Computed values

crystal  symmetry  case  functional  remark  result  experiment
Sr3Ru2MnO9  P63mc  -  r2SCAN meta-GGA  -  theoretical E_CBM − E_VBM over the mesh k-points only (may exceed the true Eg, taken as 0 if below 0.1 eV) 0.60 eV  -
antifluorite Mg2Si  -  -  r2SCAN meta-GGA  -  average volume per atom 21.1 A^3/atom  volume = 21.34 Å³/atom (diffraction)
MgGa3  Pm-3m  -  DFT (PBEsol)  -  N(E) within ~0.2 eV of EF 0.347 states/eV per atom; Fermi velocity averaged over the Fermi surface 12.94 10⁵ m/s  -
K2ClBr  P4/mmm  at 3 GPa  GW (G0W0 from PBE)  -  theoretical band-gap energy 7.60 eV  -
MgCd2HgTe4  Pm  -  DFT (PBEsol)  -  reciprocal of the direction-averaged inverse hole effective mass 0.161 m₀  -
Co  Fm-3m  nonmagnetic calculation  DFT (PBE)  -  Fermi-level density of states 2.182 states/eV per atom; Fermi velocity averaged over the Fermi surface 3.174 10⁵ m/s; energy difference ΔE relative to the calculation started from ferromagnetic (FM) order 184.0 meV per Co atom  -
Pd4Se3S5  R3  +3% (10-10) biaxial strain  PET-OMat-S (machine-learned potential)  -  average volume per atom 19.2 A^3/atom  -
Zn2AsBr  R3m  -  PET-OMat-S (machine-learned potential)  doubtful: it relaxed to a cell whose proportions differ from the given one's by over 8%  elastic constant C44 13.28 GPa; isotropic Poisson ratio (VRH) 0.250; polycrystalline longitudinal sound velocity 3.473 km/s; polycrystalline transverse sound velocity 2.006 km/s; θD^el 216.8 K  -
La5Pb3  P63/mcm  -  DFT-LDA  -  N(E) within ~0.4 eV of EF 1.025 states/eV per atom  -
MgP2SnS6  -  two-dimensional (2D) nanosheet, in-plane εxx = εyy = +1.6%  r2SCAN meta-GGA  -  average nearest-neighbor distance 2.190 Å; out-of-plane distance between the outermost atoms 3.318 Å; minimum distance from S to its nearest neighbors 2.035 Å; d_max from S to its first coordination shell 2.035 Å  -
SnHf2O6  C2  -  HSE06+D3(BJ)-ATM  -  theoretical lowest direct band-gap energy E_dir 5.308 eV  -
Al2MnNi  P4/mmm  -  DFT (PBEsol)  -  net spin moment 0.53 μB per atom  Ni0.5Mn0.5Al (alloy, Pm-3m): saturation moment per atom = 0.385 μB (4 K, vibrating sample magnetometry)